DFT results

[r2SCAN-L] WAlO4 [C2/m], +2% biaxial strain in the (100) plane: calculated Eg (direct) = 1.320 eV
[r2SCAN0] C₁₄H₁₈Br₂At₂N₂ [P-1], at 3 GPa: calculated Eg (direct) = 3.964 eV
[AK13] MgAsP [C222], +2.25% shear strain between [001] and [010]: calculated Eg (direct) = 2.105 eV
[r2SCAN0] 2H-MoTe2 [P63/mmc]: calculated Eg (direct) = 2.212 eV [experiment: smallest direct gap 1.06 eV (roughly, as the A exciton's energy, at an unstated temperature, by spectroscopic ellipsometry, on exfoliated multilayer flakes)]
[HSE12s] SiSn [P4122], +1.8% shear strain between [100] and [001]: calculated Eg (direct) = 0.361 eV
[DFT-HSE06] Ag3P11 [Cm], at 3 GPa: calculated Eg (direct) = 1.883 eV
[DD-r2SCANH] PdRb₂F₃Cl [Amm2]: calculated Eg (direct) = 6.177 eV
[rVV10] C6H10Br2N2Pt [P21/c]: calculated Eg (direct) = 2.580 eV